Simulation summary

Formula, Space group, Theory, Cell volume per atom [Å³/atom], lab value
SrMg7Cd8Te8Se8, "P1, triclinic", HSEsol, 30.7, -
RbGaSe2 (rubidium gallium selenide), "C2/c, monoclinic", r²SCAN+rVV10, 30.9, -
Pb2SnO4 (lead tin oxide), "Pbam, orthorhombic", DFT (r2SCAN), 17.6, -
AlN (aluminum nitride), -, r²SCAN+rVV10, 10.3, volume 10.43 Å³/atom (diffraction)
LiPmSb2 (lithium promethium antimonide), "P4/nmm, tetragonal", r²SCAN+rVV10, 25.1, -
AgCu2AsS4, "Pmn21, orthorhombic", DFT (r2SCAN), 19.5, -
Ba6IrPd2, Pnnm, DFT (r2SCAN), 44.2, -
BaLaCuO2(BO3), "P4bm, tetragonal", DFT (r2SCAN), 13.0, volume 12.96 Å³/atom (diffraction)